crystal & symmetry & case & functional & remark & result & experiment \\
\hline
MoAlSi & Fdd2 & - & DFT (PBEsol) & - & bulk modulus 189 GPa & - \\
Sc2SeS & R3m, #160 & - & r2SCAN+rVV10 & doubtful: it includes the strain energy of another functional's geometry & energy of formation -1.94 eV/atom & - \\
MgZn3Se4 & R3m, #160 & - & DFT (PBEsol) & - & volume 23.2 Å³/atom & - \\
Be2SnSiAs4 & I-4 & +0.8% biaxial strain in the (110) plane & vdW-DF-cx & - & energy relative to the unstrained cell 1.278 meV/atom; mean in-plane stress, positive in tension 1.260 GPa & - \\
Ti2GeO & R-3m & - & DFT (PBEsol) & doubtful & Drude plasma energy (along c) 3.385 eV & - \\
CaAl2TiO6 & R3, #146 & - & MACE-MPA-0 (machine-learned potential) & - & volume 10.2 Å³/atom & - \\
Sr2OsH6 & Fm-3m, #225 & - & PET-OMat-S+D3(BJ) (machine-learned potential) & - & energy of formation -0.63 eV/atom & - \\
Ti2VSi3 & Amm2, #38 & biaxial ε_∥ = +0.8%, (100) plane & DFT (r2SCAN) & - & lattice constant a 3.533 Å; lattice constant b 3.774 Å; lattice constant c 12.56 Å; density 4.579 g/cm³; mean distance to the nearest neighbour 2.591 Å; shortest distance from Ti to its first shell of neighbours 2.585 Å & - \\
BiNO2F6 & Cmmm, #65 & at p = 6 GPa & r2SCAN-L & - & calculated band gap 3.24 eV & - \\
Fr2CsH3 & I4/mmm, #139 & - & r2SCAN+D3(BJ)-ATM & without LO-TO splitting & top optical phonon 601 cm-1 & - \\
FeCoB & Ima2, #46 & - & TM & - & energy of formation -0.34 eV/atom & - \\
ZnMg3S3Se & R3m, #160 & biaxial ε_∥ = +1%, (11-20) plane & r2SCAN+D4 & - & volume 22.7 Å³/atom & - \\
TiV3Ru4 & Im-3m, #229 & - & DFT (PBEsol) & - & energy of formation -0.34 eV/atom & - \\
BaLu2ZnSe5 & I4/mcm, #140 & - & hybrid DFT (HSE06) & - & calculated band gap 1.43 eV & - \\
TiAl2 & Cmmm & -2% biaxial strain in the (100) plane & HSE03 & - & calculated band gap 0.00 eV & - \\
CdZn3S4 & R3m, #160 & - & DFT (r2SCAN) & doubtful & lattice thermal conductivity along the c axis at 300 K 7.553 W/(m K) & - \\
Y2S3 & C2/m, #12 & lattice parameters set to Sc2S3 values & M08-HX & - & calculated band gap 3.97 eV & unstrained Y2S3 (monoclinic, P21/m): band gap 2.58 eV \\
CdTe & - & biaxial ε_∥ = -1%, (111) plane & LC-ωPBE & - & calculated band gap 6.04 eV & unstrained CdTe (zinc blende, F-43m): band gap 1.47 eV (298 K) \\
pyrite-type SnO2 & - & [111] axis strained uniaxially by +0.5% & DFT (r2SCAN) & - & volume 11.1 Å³/atom & unstrained SnO2 (P42/mnm): volume 11.92 Å³/atom (diffraction) \\
Cs2LiScCl6 & P-3m1, #164 & lattice parameters set to Cs2LiAlCl6 values & HSEsol & - & calculated band gap 5.42 eV & - \\
Ga2BNAs2 & Cm, #8 & - & HSEsol & - & density of states within about 0.4 eV of the Fermi level 0.057 states/eV per atom & - \\
CaRu2P2 & I4/mmm, #139 & lattice parameters set to YbRu2P2 values & HISS & - & density of states within about 0.2 eV of the Fermi level 0.190 states/eV per atom & - \\
TlCdAsCl6 & P312, #149 & lattice parameters set to TlCdSbCl6 values & DFT (r2SCAN) & - & mean distance to the nearest neighbour 2.635 Å; mean distance from the As site to its 6 nearest neighbours 2.536 Å & - \\
Ca2P2O7 & C2/m, #12 & - & DFT-LDA & doubtful: it includes the strain energy of another functional's geometry & energy of formation -3.14 eV/atom & Ca2P2O7 (phase not stated): formation enthalpy -3338.8 kJ/mol (single crystal, 298 K) \\